With PBEsol, we obtain for Ga₂S₂Te in Cc a transverse speed of sound in a polycrystal of 2.019 km/s and an elastic Debye temperature of 227.4 K.
With PBEsol, we obtain for AlPdSb in F-43m (at the lattice parameters of NiAlSb) a density of states within about 0.2 eV of the Fermi level of 0.247 states/eV per atom and a mean Fermi velocity of 7.775 10⁵ m/s.
With PBEsol, we obtain for ordered Sc₀.₂₅Al₀.₇₅N in Amm2 a volume of 11.4 Å³/atom.
Calculations on ZrBaO₃ in Cmmm with r2SCAN+D3(BJ) yield a volume of 15.1 Å³/atom. When ZrBaO3 (Pm-3m) is measured, the volume is 14.73 Å³/atom (diffraction).